DFT results

Calculations on Ba2Pd(PO4)2 (C2/m) with r²SCAN yield an atomic volume of 16.4 Å3/atom.
Calculations on AuIn2 (Fm-3m) with r²SCAN yield an atomic volume of 23.6 Å3/atom. As measured, it has a volume of 22.91 Å³/atom (diffraction).
Calculations on Rb2Zn3O4 (C2/c) with r²SCAN yield an atomic volume of 15.4 Å3/atom.
Calculations on Ag3Hg2In3Te8 (P-4) with r²SCAN+rVV10 yield an atomic volume of 33.8 Å3/atom.
With r²SCAN, we obtain for RbNa2AuO2 (Pnnm) an atomic volume of 18.8 Å3/atom. Experiment gives it a volume of 18.90 Å³/atom (diffraction).
Calculations on Y2FeSbO7 (Imma) with r²SCAN+U yield an atomic volume of 12.2 Å3/atom.
Calculations on Cd2OSe (I-42d) with r²SCAN yield an atomic volume of 21.6 Å3/atom.
Calculations on BiNbO4 (C2/c) with r²SCAN yield an atomic volume of 13.9 Å3/atom. In experiments on BiNbO4 (P-1), the volume is 13.55 Å³/atom (diffraction).